Computed values

ZnHOF in R3m, started as Cm | r²SCAN+D3(BJ)-ATM (remark: without LO-TO splitting) | highest optical phonon frequency at Γ 3455 1/cm
HfCu2Ba2S5 in C2/m | DFT (PBEsol) | formation enthalpy -1.5 eV atom⁻¹
CuRuHf2 in Fm-3m, +1.6% uniaxial strain along [110], other dimensions held | DFT (PBEsol) | electronic density of states near the Fermi level (within about 0.2 eV) 0.742 states/eV per atom | average band velocity magnitude at EF 3.760 10⁵ m/s | strain energy Es 3.242 meV/atom | uniaxial stress (tension positive) 3.843 GPa
Au2SiTe3 in Cmc2_1 | SCAN+rVV10 | atomic volume 30 Å^3/atom
LaCsS2 in P6_3/mmc | DFT (r2SCAN) | CBM effective mass 0.63 m_0
AlRh3 in Pm-3m | vdW-DF2 | electronic density of states near the Fermi level (within about 0.2 eV) 1.073 states/eV per atom | average band velocity magnitude at EF 3.027 10⁵ m/s
α-VBiPbO5, at 2.5 GPa | DFT (PBEsol) | ε(0) 26
Ba2AgCuSb2 in P-6m2, on the lattice of Ba2AgCuAs2 | MACE-MPA-0 (machine-learned potential) (remark: without LO-TO splitting) | highest optical phonon frequency at Γ 211 1/cm
AlCuSTe in Cc, +3% biaxial strain in the (001) plane | AM05 | calculated direct gap Eg,dir 1.147 eV
FeSn in Cmmm | PBEsol+DMFT | calculated VBM–CBM gap 0.0 eV [experiment: FeSn (P6/mmm): band gap = 0 eV (metallic, no gap)]
ZnNi4Sc in F-43m | SevenNet-0 (machine-learned potential) | longitudinal acoustic velocity (polycrystalline average) 5.511 km s⁻¹ | aggregate shear-wave velocity VS 2.502 km s⁻¹ | Debye characteristic temperature from elastic data 357.8 K
MgLa2SnO6 in R-3, +1.6% uniaxial strain along [0001] | HISS | minimum optical phonon frequency ω_min at the Γ point (imaginary modes negative) -56.52 1/cm
SrLi4P2 in R-3m | DFT (r2SCAN) | atomic volume 18 Å^3/atom
Cs3H2F in Immm, +1.5% biaxial strain in the (001) plane, other dimensions held | PBEsol+D3(BJ) | calculated VBM–CBM gap 2.6 eV
NbScO4 in P2_1/c | DFT (r2SCAN) | atomic volume 12 Å^3/atom
GaZnMg in F-43m | hybrid DFT (HSE06) | K0 52 GPa
Mg5AsP7 in Cm | GW (G0W0@r²SCAN) | calculated direct gap Eg,dir 1.373 eV
Zn3HgSe3Te in P3m1 | DFT (PBEsol) | K0 56 GPa
LaMoNAs in P4/nmm | DFT (PBEsol) | formation enthalpy -0.7 eV atom⁻¹
ZrAgPO5 in C2/c | HLE16 (remark: doubtful) | orientationally averaged effective hole mass (harmonic average) 5.624 m_0
Ti2ZrHfAs2 in I4mm, at 2.5 GPa | DFT (PBEsol) | atomic volume 17 Å^3/atom
Sn3Pb5Se8 in R-3m, on the lattice of Cd5Sn3Se8 | DFT (r2SCAN) | mean nearest-neighbour (NN) spacing 2.888 Å | mean bond length between the Pb site and its 6 nearest neighbours 2.930 Å
ZnPt7 in Fm-3m | DFT (PBEsol) | electrical resistivity at 300 K 9 uOhm cm
SnWMoS6 in Cm, +2% uniaxial strain along [010], other dimensions held | r²SCAN+D3(BJ) | mean nearest-neighbour (NN) spacing 2.437 Å | minimum first-shell coordination distance d_min of S 2.351 Å | longest center-to-vertex distance in the S coordination polyhedron 2.642 Å